Q: What does MACE-MPA-0 (machine-learned potential) give for CoPt3 (I4/mmm)?
A: The cell volume per atom is 14.7 A^3/atom.
Experiment gives CoPt3 (Pm-3m) a volume of 14.06 Å³/atom (diffraction).

Task: estimate the DFT-HSE06 result for Hf2NbIr9 (P-3m1).
Answer: cell volume per atom 15.0 A^3/atom

Task: estimate the DFT-HSE06 result for CaMg5Zn2 (Immm).
Answer: cell volume per atom 23.0 A^3/atom

Task: estimate the DFT-r2SCAN result for Sr4PdAu3 (Pmm2).
Answer: cell volume per atom 29.0 A^3/atom

Task: estimate the rVV10 result for GeSSe (Pccm).
Answer: cell volume per atom 27.7 A^3/atom

Q: What does rev-vdW-DF2 give for SnGeS2 (P21/c)?
A: The cell volume per atom is 22.8 A^3/atom.

Q: What does DFT-PBEsol give for Ag3Hg2In3Te8 (P-4)?
A: The cell volume per atom is 33.4 A^3/atom.

Task: estimate the DFT-r2SCAN result for Ag3GaAl2 (Pmmn).
Answer: cell volume per atom 16.5 A^3/atom

Q: What does EAM (force field) give for MoCo8 (I4/mmm) (remark: doubtful: it relaxed to a cell whose proportions differ from the given one's by over 8%)?
A: The cell volume per atom is 11.7 A^3/atom.

Q: What does DFT-PBEsol give for Co3Al2Si (P4/mmm)?
A: The cell volume per atom is 11.0 A^3/atom.

Q: What does EAM (force field) give for Ni3Cu5 (Fmmm)?
A: The cell volume per atom is 11.5 A^3/atom.

Q: What does MACE-MPA-0 (machine-learned potential) give for Ir2AlGaO8 (Imm2)?
A: The cell volume per atom is 10.4 A^3/atom.

Q: What does DFT-r2SCAN give for FeMn6Pd (Pmm2) (remark: doubtful)?
A: The cell volume per atom is 14.7 A^3/atom.

Task: estimate the DFT-PBEsol result for SrPdP (I41md).
Answer: cell volume per atom 21.0 A^3/atom

Q: What does DFT-r2SCAN give for ScPt2Zn (P4/mmm)?
A: The cell volume per atom is 15.9 A^3/atom.

Task: estimate the DFT-PBEsol result for Mg2Hf2Ti (I4/mmm).
Answer: cell volume per atom 20.7 A^3/atom

Task: estimate the r2SCAN+SOC result for LaScIn (P4/nmm).
Answer: cell volume per atom 30.1 A^3/atom

Task: estimate the DFT-r2SCAN result for HfTaV (P3m1) (remark: doubtful).
Answer: cell volume per atom 18.4 A^3/atom

Task: estimate the MACE-MPA-0 (machine-learned potential) result for K2CuIrH6 (P-3m1).
Answer: cell volume per atom 14.1 A^3/atom

Task: estimate the PET-OMAD-S (machine-learned potential) result for Cu5Si (P-62m).
Answer: cell volume per atom 11.4 A^3/atom

Q: What does DFT-PBEsol give for Ni3Pd3AgBi (Amm2)?
A: The cell volume per atom is 14.4 A^3/atom.

Q: What does MACE-MPA-0 (machine-learned potential) give for Sc8Te5S3Se2 (P1)?
A: The cell volume per atom is 24.2 A^3/atom.

Q: What does MACE-MPA-0 (machine-learned potential) give for Pb3SnS4 (C2/m)?
A: The cell volume per atom is 26.7 A^3/atom.

Q: What does DFT-PBEsol give for HfVN2 (P4/mmm)?
A: The cell volume per atom is 10.1 A^3/atom.